Formula; Symmetry; Theory; Result; measured
C13H20Br2N4Ni; P-1, triclinic; r2SCAN+rVV10; site-resolved magnetic moment (Ni) 1.53 Bohr magnetons; -
Co3RhPt4; Pmma; r2SCAN; site-resolved magnetic moment (Rh) 0.84 Bohr magnetons; -
CaEu2Cu2O6; C2/c; r2SCAN; "site-resolved magnetic moment (Eu) 6.11 Bohr magnetons; site-resolved magnetic moment (Cu) 0.51 Bohr magnetons"; -
CuCr2S4; Pnma, orthorhombic; r2SCAN; site-resolved magnetic moment (Cu) -0.22 Bohr magnetons; -
cubic Pu3Ga; -; r2SCAN; "site-resolved magnetic moment (Pu) 5.39 Bohr magnetons; site-resolved magnetic moment (Ga) -0.24 Bohr magnetons"; -
Ba5Ni; Cm, monoclinic; r2SCAN; site-resolved magnetic moment (Ni) -0.03 Bohr magnetons; -
BaCu2MnCl8; C2/m, monoclinic; r2SCAN+U+rVV10; "site-resolved magnetic moment (Cu) -0.56 Bohr magnetons; site-resolved magnetic moment (Mn) 4.35 Bohr magnetons"; -
CeCrF5; C2/c, monoclinic; r2SCAN+U; "site-resolved magnetic moment (Ce) 0.95 Bohr magnetons; site-resolved magnetic moment (Cr) 3.10 Bohr magnetons"; -
NaCa2PuBr8; P2/m, monoclinic; r2SCAN+U; site-resolved magnetic moment (Pu) 4.80 Bohr magnetons; -
Nb3CrGa2C2; P3m1, trigonal; r2SCAN; site-resolved magnetic moment (Cr) 2.05 Bohr magnetons; -
Na2BaMnF6; R3, rhombohedral; r2SCAN+U; site-resolved magnetic moment (Mn) 4.27 Bohr magnetons; -
Rb2NpCl8; P-1, triclinic; r2SCAN+rVV10; site-resolved magnetic moment (Np) 2.85 Bohr magnetons; -
Rb2UF6; Immm, orthorhombic; r2SCAN+U; site-resolved magnetic moment (U) 1.68 Bohr magnetons; -
MgCrTiS4; Imma, orthorhombic; r2SCAN; "site-resolved magnetic moment (Cr) 2.87 Bohr magnetons; site-resolved magnetic moment (Ti) 0.77 Bohr magnetons"; -
NbFe3B2; Cmmm, orthorhombic; r2SCAN; "site-resolved magnetic moment (Nb) -0.21 Bohr magnetons; site-resolved magnetic moment (B) -0.04 Bohr magnetons"; -
Pu4C2Cl5; Immm, orthorhombic; r2SCAN; site-resolved magnetic moment (C) -0.05 Bohr magnetons; -
C10H12Br4CuN2; C2/c, monoclinic; r2SCAN+rVV10; site-resolved magnetic moment (Cu) 0.51 Bohr magnetons; -
VFePt2; P4/mmm, tetragonal; r2SCAN; "site-resolved magnetic moment (V) -2.06 Bohr magnetons; site-resolved magnetic moment (Fe) 3.12 Bohr magnetons; site-resolved magnetic moment (Pt) 0.16 Bohr magnetons"; -
Sr4NiFe3O12; Im-3m, cubic; r2SCAN+U; "site-resolved magnetic moment (Ni) 1.27 Bohr magnetons; site-resolved magnetic moment (Fe) 3.29 Bohr magnetons"; -
Fe3Ge; Pm-3n, cubic; r2SCAN; "site-resolved magnetic moment (Fe) 2.77 Bohr magnetons; site-resolved magnetic moment (Ge) -0.09 Bohr magnetons"; Fe3Ge (Pm-3m): ordered moment 2.2 μB (for Fe, by magnetisation measurements)
Ba4Sr3Mg; P4/mmm, tetragonal; r2SCAN; site-resolved magnetic moment (Mg) 0.12 Bohr magnetons; -
Y3Fe6CoNi2; R-3m, rhombohedral; r2SCAN; "site-resolved magnetic moment (Fe) 2.76 Bohr magnetons; site-resolved magnetic moment (Co) 1.67 Bohr magnetons; site-resolved magnetic moment (Ni) 0.69 Bohr magnetons"; -
ZrMnNi6; P4/mmm, tetragonal; r2SCAN; "site-resolved magnetic moment (Zr) -0.09 Bohr magnetons; site-resolved magnetic moment (Mn) 3.71 Bohr magnetons"; -
KCo2CrCl8; R-3, rhombohedral; r2SCAN+U+rVV10; "site-resolved magnetic moment (Co) 2.55 Bohr magnetons; site-resolved magnetic moment (Cr) -2.71 Bohr magnetons"; -
V4Mn2Fe3; P-3m1, trigonal; r2SCAN; site-resolved magnetic moment (Mn) 2.79 Bohr magnetons; -
C16H28CuN2O10S4; P-1, triclinic; r2SCAN+rVV10; site-resolved magnetic moment (Cu) 0.41 Bohr magnetons; -
BaAgCuF6; C2; r2SCAN+U; "site-resolved magnetic moment (Ag) 0.58 Bohr magnetons; site-resolved magnetic moment (Cu) 0.80 Bohr magnetons"; -
Y7Ni2S2; Imm2; r2SCAN; site-resolved magnetic moment (Ni) 0.08 Bohr magnetons; -
Na3Fe2Cl8; C2/m, monoclinic; r2SCAN+U+rVV10; site-resolved magnetic moment (Fe) 3.74 Bohr magnetons; -
WSe6ICl6; P-1, triclinic; r2SCAN+U+rVV10; site-resolved magnetic moment (W) 0.64 Bohr magnetons; -
Fr2NaVCl6; Fm-3m; r2SCAN+U+rVV10; site-resolved magnetic moment (V) 1.76 Bohr magnetons; -
AgCr2S4; P2/m; r2SCAN; site-resolved magnetic moment (Ag) -0.07 Bohr magnetons; -